crystal  space group  case  functional  volume per atom [A^3/atom]  experiment
CuAu-ordered GaInP2  P-4m2  -  r²SCAN  23.0  -
MoSi2-type AlAu2  -  -  GGA-PBEsol  16.3  -
Cl6Li2NaRb  Pmm2  pressurized to 4.5 GPa  PBE+D3  20.3  -
PtCoNiPdSi8  R3m  -  PET-OMat-S (machine-learned potential)  14.6  -
BLaO6Sc2  R32  -  SevenNet-l3i5 (machine-learned potential)  12.1  -
O4PtRh  Pmmm  +1.2% (001) biaxial strain  GGA-PBE  11.2  -
NZr  P6_3/mmc  -1.5% (0001) biaxial strain  GGA-PBEsol  11.6  unstrained NZr (Fm-3m): volume 11.99 Å³/atom (diffraction)
Co3Li2NbO8  P6_3mc  -  GGA-PBE  9.6  -